First-principles data

[rSCAN] AlB2-type WB2: DOS within ~0.4 eV of EF = 0.437 states/eV per atom
[DFT (PBE)] L12 Pt3Mn (Pm-3m), antiferromagnetic order between adjacent (001) planes: DOS within ~0.4 eV of EF = 0.899 states/eV per atom, largest on-site spin moment = 3.795 μ_B, total energy relative to the ferromagnetically initialized calculation = 32.13 meV per Mn atom; vs experiment: Pt3Mn (Pm-3m): ordered moment 3.6 μB (for Mn, 77 K, neutron diffraction with magnetization)
[vdW-DF2] Co7PtPd6 (P4/mmm): DOS within ~0.4 eV of EF = 1.183 states/eV per atom, DOS spin polarization near EF = -75.50 %, largest on-site spin moment = 1.845 μ_B
[vdW-DF] C5Si7 (P3m1), 6 GPa (remark: doubtful: the k-mesh, or the interpolation on it, may be too coarse): DOS within ~0.4 eV of EF = 0.210 states/eV per atom
[LAK] HfZrTi4N6 (C2), [001]–[010] shear strain: +3.38%: DOS within ~0.4 eV of EF = 0.394 states/eV per atom
[DFT (r2SCAN)] ZrNbTi2O8 (C222), (010) plane strained biaxially by +2.4% (remark: doubtful: the average over energy may be far from the value at the Fermi level itself, and can even change the other way): DOS within ~0.4 eV of EF = 0.277 states/eV per atom
[RPBE] HfCo6Ge3Si3 (P-6m2): DOS within ~0.4 eV of EF = 0.674 states/eV per atom
[DFT (PBE)] CoPtNi4Cu2 (P3m1), 7.5 GPa: DOS within ~0.4 eV of EF = 1.159 states/eV per atom, DOS spin polarization near EF = -62.09 %, largest on-site spin moment = 1.757 μ_B